| Crystal | Space group | Case | Functional | Remark | Result | experiment |
|---|---|---|---|---|---|---|
| ordered CdS0.75Se0.25 | P3m1, No. 156 | at 2 GPa | PBE | - | computed energy gap 0.82 eV | - |
| Ca2PbSn5 | Pmmm, No. 47 | - | PBEsol | - | a-axis lattice constant 4.720 Å; lattice parameter b 4.722 Å; lattice parameter c 9.447 Å; theoretical density 6.947 g/cm3; mean distance to the closest neighbouring atom 3.317 Å; shortest Sn–neighbor distance in the first coordination shell 3.308 Å | - |
| TiGe2 | I4/mmm, No. 139 | - | PBE | - | cell volume per atom 16.4 Å3/atom | TiGe2 (Fddd): volume = 15.97 Å³/atom (diffraction) |
| NiPdGe2 | Pmn21 | - | r2SCAN | - | DOS near EF (about ±0.2 eV) 0.267 states/eV per atom | - |
| Be2SnSe6O | - | atomically thin sheet | PBE | - | EA 4.51 eV | - |
| Ni6BSi2 | P-62m, No. 189 | -0.8% biaxial strain in the (10-10) plane | LDA | - | DOS near EF (about ±0.2 eV) 0.428 states/eV per atom; strain energy 1.377 meV/atom; average in-plane stress (tensile positive) -2.846 GPa | - |
| VNbO4 | Cmmm | +1% biaxial strain in the (010) plane | PBEsol | - | cell volume per atom 10.9 Å3/atom | - |
| Sc5InN6 | P4/mmm, No. 123 | - | PBEsol | - | lowest optical phonon frequency at Γ (imaginary shown as negative) 104.8 cm-1 | - |
| InI | F-43m | - | PBE | - | energy per atom referenced to the Cmcm structure 98.48 meV/atom | - |
| SiC | R-3m, No. 166 | +1.6% uniaxial strain along [11-20] | PBE | - | computed energy gap 0.42 eV | unstrained SiC (4H, P63mc): band gap = 3.27 eV (indirect) |
| CdAl2SnSb4 | Cm, No. 8 | - | PET-OMAD-S (machine-learned potential) | - | cell volume per atom 31.5 Å3/atom | - |
| ordered In1.5Al0.5O3 | R3, No. 146 | +0.8% biaxial strain in the (0001) plane | PBE | - | strain energy 1.497 meV/atom; average in-plane stress (tensile positive) 2.749 GPa | - |
| K5AgTe3 | P-62m | at 2 GPa | PBEsol | - | a-axis lattice constant 9.046 Å; lattice parameter c 4.577 Å; theoretical density 3.513 g/cm3; mean distance to the closest neighbouring atom 3.056 Å; shortest K–neighbor distance in the first coordination shell 3.178 Å; maximum distance from K to its first-shell neighbors 3.493 Å | - |
| ZrTiGe2 | R-3m | +0.8% uniaxial strain along [0001] | rev-vdW-DF2 | doubtful | ⟨vF⟩ 3.710 10⁵ m/s | - |
| CaTiO3 | P4mm, No. 99 | on the lattice of PbTiO3 | PBE0 | - | computed lowest direct bandgap 5.232 eV | unstrained CaTiO3 (orthorhombic perovskite, Pnma): smallest direct gap = 3.5 eV (Gamma-Gamma, approximate) |
| Zn2SSe | P-4m2 | - | SevenNet-l3i5 (machine-learned potential) | - | energy per atom referenced to the P3m1 structure -12.52 meV/atom | - |